DFT results

Task: estimate the r2SCAN meta-GGA result for a hexagonal In3 Ru1 Y2(10-10) slab (P63/mmc, hexagonal) (10.0 Å slab).
Answer: WF 3.45 eV

Q: What does PET-OMAD-S (machine-learned potential) give for RbNbI4Cl2 (P-1) (remark: doubtful: the cell and its end members may not have kept one structure)?
A: The RbNbCl6–RbNbI6 mixing energy (R-3 endmembers as reference) is 7.770 meV/atom.

Q: What does HSE06+D3(BJ) give for triclinic Mo1 Nb1 S5 Se1 Ta1 (P1, triclinic)?
A: The calculated band-gap energy is 0.00 eV.

Q: What does HSE06 hybrid DFT give for monoclinic C3 Si7 (Cm, monoclinic)?
A: The average DOS within approximately ±0.4 eV of the Fermi level is 0.073 states/eV per atom.

Task: estimate the r2SCAN meta-GGA result for cubic Cs3 H6 Ir1 (Fm-3m, cubic) (remark: doubtful).
Answer: hole effective mass (harmonic mean over directions) 8.723 m0

Q: What does DFT (PBEsol) give for the point defect Pt_Nb in monoclinic GdNbO4 (1 out of 4)?
A: The calculated largest eigenvalue gap in the neighborhood of the Fermi level is 1.674 eV and the calculated HOMO-LUMO gap is 0.218 eV.
In the lab, undoped GdNbO4 (monoclinic fergusonite, C2/c) shows a band gap of 4.93 eV (powder, UV-vis diffuse reflectance).

Q: What does HISS give for NaLi2AsO4 (Pmn21)?
A: The calculated band-gap energy is 7.22 eV.

Task: estimate the HSE06 hybrid DFT result for Ca2Hf3ZrIr4 (C222).
Answer: average DOS within approximately ±0.4 eV of the Fermi level 0.492 states/eV per atom

Task: estimate the r2SCAN meta-GGA result for trigonal C4 Ta7 Zr1 (P3m1, trigonal).
Answer: V/N 14.2 Å³ per atom

Task: estimate the optPBE-vdW result for a tetragonal Fe3 La1 Ta2(110) slab (P4/mmm, tetragonal) (4.3 Å slab).
Answer: net magnetization 0.40 μB per atom

Task: estimate the HSE06 hybrid DFT result for a rock-salt SrPo(001) slab (16.9 Å slab).
Answer: mean nearest-neighbor separation 3.385 Å, film thickness (nucleus to nucleus) 13.85 Å and shortest interatomic distance d_min 3.331 Å

Task: estimate the BEEF-vdW result for a monoclinic C1 Te2 Y4(001) slab (C2/m, monoclinic) (14.6 Å slab) (remark: doubtful: it includes the strain energy of another functional's geometry).
Answer: specific surface energy 0.54 J m-2

Task: estimate the HSE06 hybrid DFT result for an orthorhombic Fr2 Se3(110) slab (Cmc21, orthorhombic) (13.0 Å slab).
Answer: ionisation energy 4.21 eV

Task: estimate the HSE06 hybrid DFT result for a (10-10)-oriented film of As1 Sn1 (thickness ≈ 10 Å, Sb substituted for the outermost As).
Answer: average DOS within approximately ±0.2 eV of the Fermi level 0.363 states/eV per atom

Q: What does HSE06 hybrid DFT give for an orthorhombic Bi2 Cs1 Pb2 Rb1(010) slab (Imm2, orthorhombic) (14.0 Å slab)?
A: The ionisation energy is 3.72 eV.

Task: estimate the HSE06 hybrid DFT result for a monoclinic Cu5 Pd7(100) slab (C2/m, monoclinic) (7.2 Å slab).
Answer: calculated band-gap energy 0.00 eV